Calculated properties

Calculations on orthorhombic Sc3SbO7 in C222_1, No. 20 with PBEsol yield a cell volume per atom of 11 Å³ per atom.
Calculations on orthorhombic gallium vanadate (GaVO4) in Cmcm, No. 63 with r2SCAN+U yield a cell volume per atom of 11 Å³ per atom.
With r²SCAN, we obtain for tetragonal Nb2RaO3 in I4/mmm, No. 139 a cell volume per atom of 16 Å³ per atom.
Calculations on monoclinic SnMgAgNaO4 in P2_1/c, No. 14 with r2SCAN+rVV10 yield a cell volume per atom of 12 Å³ per atom.
Calculations on Mo8TcSb in Cmcm (no spin) with r2SCAN+rVV10 yield a cell volume per atom of 17 Å³ per atom.
Experimentally, In2BaO4 (P21/c) has a volume of 14.68 Å³/atom (diffraction). With HSE06, we obtain for monoclinic In2BaO4 in P2_1/c, No. 14 a cell volume per atom of 15 Å³ per atom.
With r²SCAN, we obtain for trigonal Pt2Nb3B7 in P-3m1, No. 164 a cell volume per atom of 10 Å³ per atom.
Calculations on V2WRu in Fm-3m with PBEsol yield a cell volume per atom of 14 Å³ per atom.
With r2SCAN+U+rVV10, we obtain for Co9ReO4(OH)17 in P3m1 a cell volume per atom of 12 Å³ per atom.
With r2SCAN+rVV10, we obtain for cubic RuRb2Br6 in Fm-3m, No. 225 a cell volume per atom of 31 Å³ per atom.
Calculations on Sr3CuP2 in P3m1 with r2SCAN+rVV10 yield a cell volume per atom of 31 Å³ per atom.
Calculations on monoclinic InCd5Cu12BiGe5Te24 in C2, No. 5 with HSEsol yield a cell volume per atom of 28 Å³ per atom.